Crystal & Symmetry & System & Functional & Remark & Result & measured \\
\hline
triclinic Mg$_4$SbAs$_7$ & P1 & - & r2SCAN meta-GGA & - & relative permittivity ε$_r$ (electronic contribution, averaged over directions) 8.207; direction-averaged n(0) 2.865 & - \\
SrSn2Te3 & P-3m1 & - & PET-OMat-S (machine-learned potential) & without LO-TO splitting & highest optical phonon frequency at Γ 133 cm⁻¹ & - \\
tetragonal Mg$_2$AgInSe$_4$ & I$\bar{4}$2m & - & r2SCAN meta-GGA & - & lattice parameter a 6.076 angstrom; cell parameter along the c axis 11.77 angstrom; mass density 4.488 g/cm3; mean NN distance 2.591 angstrom; distance from indium to the closest atom in its first coordination shell 2.597 angstrom; largest In–ligand distance in the first coordination shell 2.597 angstrom & - \\
NaLiSrBr4 & Cm & at 2 GPa & PET-OMAD-S (machine-learned potential) & - & wavenumber of the lowest-lying optical phonon at the Brillouin zone centre (negative if imaginary) 38.14 cm⁻¹ & - \\
trigonal VWCN & P3m1 & - & r2SCAN meta-GGA & - & volume 9.6 Å3/atom & - \\
GeS2 & Fdd2 & -1.6% uniaxial strain along [010] & r2SCAN meta-GGA & doubtful: it relaxed to a cell whose proportions differ from the given one's by over 8% & volume 26.5 Å3/atom & unstrained GeS2 (Fdd2): volume 24.82 Å³/atom (diffraction) \\
Hf4C2SbP & P-6m2 & - & r2SCAN meta-GGA & - & phonon contribution to the basal-plane electrical resistivity at 300 K 47.73 micro-ohm cm; phonon-induced electrical resistivity in the c direction at 300 K 541.6 micro-ohm cm; EPC constant λ 0.850; electronic MFP λ$_e$ (T = 300 K) 3.132 nm & - \\
rhombohedral HfSH$_2$ & R3m & - & TM & - & E$_{form}$ -1.00 eV per atom & - \\
orthorhombic MnAu$_5$ & Cmmm & in the MnPd$_5$ lattice & HSE03 & - & magnetic moment 0.77 μ_B/atom & - \\
monoclinic RbTlCuAuI$_4$ & C2 & -1% uniaxial deformation along [100] & DFT (PBEsol) & - & energy relative to the unstrained structure 0.250 meV per atom; applied uniaxial stress (σ > 0 for tension) -0.221 GPa & - \\
monoclinic Pb$_4$Zn$_2$Se$_3$Te$_3$ & Cm & - & DFT (PBEsol) & - & mass density 7.393 g/cm3; mean NN distance 2.741 angstrom; lattice parameter a 15.52 angstrom; b 4.214 angstrom; cell parameter along the c axis 12.33 angstrom; lattice parameter β (conventional cell) 118.4 ° & - \\
tetragonal Ca$_2$RuNiGe$_2$ & P$\bar{4}$m2 & - & AM05 & - & volume 19.3 Å3/atom & - \\
orthorhombic HfTiWCu & Imm2 & - & r2SCAN+rVV10+SOC & - & density of electronic states g(E) within roughly 0.4 eV on either side of the Fermi level 0.719 states/eV per atom & - \\
cubic Ca$_6$ZrSe$_8$ & Fm$\bar{3}$m & ε$_{biax}$ = -1.5% in the (001) plane & HSE06 hybrid DFT & - & calculated band gap E$_g$ 2.51 eV & - \\
monoclinic Cu$_2$TiSe$_3$ & C2/m & - & r2SCAN meta-GGA & - & mass density 5.832 g/cm3; mean NN distance 2.403 angstrom; lattice parameter a 18.72 angstrom; b 3.759 angstrom; cell parameter along the c axis 6.691 angstrom; lattice parameter β (conventional cell) 95.11 ° & - \\
hexagonal La$_2$CuSi$_3$ & P$\bar{6}$m2 & - & PET-OMat-S (machine-learned potential) & - & volume 21.4 Å3/atom & - \\
orthorhombic AgAlB$_4$ & Immm & - & MVS & - & density of electronic states g(E) within roughly 0.2 eV on either side of the Fermi level 0.168 states/eV per atom & - \\
hexagonal TiSiC$_2$ & P6$_3$mc & 20 GPa & DFT (PBEsol) & - & volume 10.5 Å3/atom & - \\
TaP & I41md & -1.6% biaxial strain in the (001) plane & MACE-MPA-0 (machine-learned potential) & - & energy relative to the unstrained structure 10.52 meV per atom; avg. in-plane stress (+ = tension) -6.864 GPa & - \\
tetragonal LiZnNO$_4$ & I$\bar{4}$ & - & AM05 & - & average electron effective mass 0.57 mₑ & - \\
CuAlSTe & I212121 & - & r2SCAN meta-GGA & - & average electron effective mass 0.24 mₑ & - \\
tetragonal Ga$_3$BP$_4$ & P$\bar{4}$m2 & - & rSCAN & - & volume 17.9 Å3/atom & - \\
hexagonal BaZnCu & P$\bar{6}$m2 & - & PET-OMat-S (machine-learned potential) & - & E$_{form}$ -0.13 eV per atom & - \\
Fe2CoSi & F-43m & on the lattice of Fe2CoGe & HSE06 hybrid DFT & - & magnetic moment 1.74 μ_B/atom & unstrained Fe2CoSi (inverse Heusler Xa (Hg2CuTi type), F-43m): saturation moment per atom 1.248 μB \\
orthorhombic MoRuRhPt & Pmmm & - & DFT (PBEsol) & - & density of electronic states g(E) within roughly 0.2 eV on either side of the Fermi level 0.946 states/eV per atom; average Fermi velocity 3.997 10⁵ m/s; G$_{VRH}$ 176.3 GPa; VRH-averaged elastic modulus E 445.7 GPa; orientationally averaged unscreened plasma frequency 6.028 eV; (ρλ)_avg over directions 6.798 10⁻¹⁶ Ω m² & - \\
tetragonal CdIr$_2$Ge$_2$ & I4/mmm & - & DFT-LDA & - & wavenumber of the lowest-lying optical phonon at the Brillouin zone centre (negative if imaginary) 47.46 cm⁻¹ & - \\
Ta2CSi & Pmn21 & - & DFT (PBEsol) & - & density of electronic states g(E) within roughly 0.2 eV on either side of the Fermi level 0.320 states/eV per atom; G$_{VRH}$ 104.8 GPa; VRH-averaged elastic modulus E 268.4 GPa; Poisson's ratio (Hill) 0.281; longitudinal wave speed c$_L$ in a polycrystal 5.341 km s⁻¹; v$_t$ (polycrystal) 2.949 km s⁻¹ & - \\
monoclinic SrCuIn & C2/m & - & r2SCAN meta-GGA & - & EPC constant λ 0.398; electronic MFP λ$_e$ (T = 300 K) 6.708 nm & - \\
tetragonal CuAlI$_4$ & I$\bar{4}$ & - & DFT (PBEsol) & doubtful & lattice thermal conductivity in the c direction at 300 K 0.659 W/m-K & - \\
monoclinic MgZn$_5$Te$_2$Se$_4$ & Cm & - & DFT (PBEsol) & - & bulk elastic modulus 55 GPa & - \\
monoclinic Sn$_2$S$_3$Se & C2/m & - & HISS & - & calculated smallest direct gap 1.814 eV & - \\
CN & Pnnm & - & B3LYP & - & wavenumber of the lowest-lying optical phonon at the Brillouin zone centre (negative if imaginary) 287.7 cm⁻¹ & - \\